Task: estimate the r2SCAN meta-GGA result for Bi₂CsF₇ (space group C2/c, #15).
Answer: electronic contribution to the dielectric constant from r2SCAN 2.78

Q: What does r2SCAN meta-GGA give for Sn₃CrTi₄ (space group P3̄1m, #162)?
A: The density is 6.71 g/cm3, the cohesive energy per atom is 4.27 eV per atom and the D(EF) is 0.616 per eV per atom.

Task: estimate the r2SCAN meta-GGA result for Na₃Al₃P₄O₁₆ (space group P2₁/c, #14).
Answer: density 2.86 g/cm3, energy above the lowest-energy combination of other phases 12 meV/atom and cohesive energy per atom 5.54 eV per atom

Q: What does r2SCAN meta-GGA give for Ir₃ThB₂ (space group P6/mmm, #191)?
A: The mean atomic volume is 13.9 Å³ per atom.
In the lab, it shows a volume of 13.84 Å³/atom (diffraction).

Task: estimate the r2SCAN meta-GGA result for AcSi2P2N7 (space group Pmn21).
Answer: computed energy gap 4.71 eV

Task: estimate the HSE06 hybrid DFT result for ZrSiS₄ (space group P1̄, #2).
Answer: computed smallest direct gap 2.82 eV

Task: estimate the r2SCAN meta-GGA result for BiYO₂Br₂ (space group Pmma, #51).
Answer: mean atomic volume 21.5 Å³ per atom

Q: What does the Hubbard-I limit (on PBEsol, with multiplets scaled to measurement) give for Ce₂N₂BrCl (space group P4mm, #99)?
A: The valence of the f ion in the Hubbard-I limit is 4 and the valence-band-to-f charge-transfer energy in the Hubbard-I approximation is 0.4 eV.

Task: estimate the r²SCAN+rVV10 result for ReCe₂N₃ (space group Immm, #71).
Answer: mean atomic volume 13.9 Å³ per atom

Task: estimate the DFT (PBE) result for IrBa (space group P6₃/mmc, #194).
Answer: mean atomic volume 30.7 Å³ per atom

Task: estimate the r2SCAN meta-GGA result for Si: the Si(001) surface with 4 O added, structure 59f481.
Answer: energy relative to the starting structure -3.25 eV

Q: What does DFT (PBE) give for NbSeS(0001) (space group P6₃/mmc, #194)?
A: The E_surf is 0.01 J/m2.